Computed values

DFT-LDA run on Sc3Pt2Al (Immm), -3% (001) biaxial strain finished: average volume per atom = 17.4 Å³ per atom
r²SCAN run on SrRh2B2N (I4/mmm) finished: ρ(300 K) = 14.5 micro-ohm cm
r²SCAN run on KLaSi2O6 (Fm-3m) finished: formation energy = -2.84 eV per atom
PET-MAD-S 1.6 (machine-learned potential) run on AgAlS2 (R3m) finished: average volume per atom = 18.4 Å³ per atom [expt.: AgAlS2 (P3m1): volume 18.14 Å³/atom (diffraction)]
BEEF-vdW run on VSnS2Se2 (P-3m1) finished: calculated band gap Eg = 0.00 eV
rVV10 run on ZrTiTe4 (C2/m), uniaxially strained by +2.4% along [100] finished: DOS near EF (about ±0.2 eV) = 0.410 states/eV per atom, E_strain = 1.741 meV/atom, uniaxial stress σ (positive in tension) = 0.706 GPa
HSE run on InGaPSb (R3m) finished: average volume per atom = 27.4 Å³ per atom
r²SCAN run on Cs2NaInBr5Cl (I4mm) finished: density = 4.096 g/cc, avg. NN distance rNN = 2.900 Å, lattice parameter a = 7.902 Å, cell parameter along the c axis = 10.89 Å, average distance d_avg from Cl to the 2 nearest atoms = 2.635 Å, average distance d_avg from Br to the 2 nearest atoms = 2.799 Å
r²SCAN run on Ga2AlPAs2 (I-4m2) (remark: without LO-TO splitting) finished: top zone-centre optical mode = 396 cm^-1
GGA-PBEsol run on In2NP (P3m1), -0.75% (0001) biaxial strain finished: average volume per atom = 19.9 Å³ per atom
rVV10 run on HfTiSe2Te2 (P2/m), uniaxially strained by -2% along [010] finished: largest Hf–ligand distance in the first coordination shell = 2.899 Å, avg. transverse strain εT = 0.655 %
PET-OMat-S (machine-learned potential) run on Al7N3Sb4 (R3) finished: bulk modulus B0 = 81 GPa
HSE run on Ba2H3Cl (P-3m1) finished: calculated band gap Eg = 3.04 eV
GGA-PBEsol run on CaMn2As2 (P21/m) (remark: doubtful) finished: min. optical phonon freq. at Γ (imag. as negative) = 95.18 cm^-1
DFT-LDA run on NiSiP (F-43m) (remark: without LO-TO splitting) finished: top zone-centre optical mode = 266 cm^-1
HSE run on MgBr2 (I-42d) finished: calculated band gap Eg = 5.50 eV [expt.: MgBr2 (P-3m1): band gap 8.2 eV]
HSE run on V3CuN (Pm-3m), using the Co3CuN cell parameters (remark: without LO-TO splitting) finished: top zone-centre optical mode = 893 cm^-1
HSE run on TiZn2Ge (C2/m) finished: average volume per atom = 14.9 Å³ per atom
PBEsol+DMFT run on CrSi2 (Fddd), +3% biaxial strain in the (001) plane, other dimensions held finished: calculated band gap Eg = 0.00 eV [expt.: unstrained CrSi2 (hexagonal): band gap 0.35 eV (indirect, optical measurements)]
SCAN run on KNaIn2I3Br (Pm) (remark: doubtful: it includes the strain energy of another functional's geometry) finished: formation energy = -1.19 eV per atom
r²SCAN run on GaAu2Sb (R-3m) finished: density = 11.67 g/cc, avg. NN distance rNN = 2.715 Å, lattice parameter a = 4.067 Å, cell parameter along the c axis = 17.45 Å, mean Ga-site bond distance (CN = 6) = 2.663 Å
r²SCAN run on Ba2ScAuO4 (P4/mmm) finished: hole eff. mass (directional harmonic avg.) = 0.993 m_0
MACE-MPA-0 (machine-learned potential) run on A15 V3Al, uniaxially strained by +0.75% along [110] (remark: doubtful: the cells may differ in a second way, such as a distortion that only some of them made, so their differences needn't come from the stated change; without LO-TO splitting) finished: top zone-centre optical mode = 300 cm^-1
HSE run on CsRhS2 (Immm) finished: average volume per atom = 29.8 Å³ per atom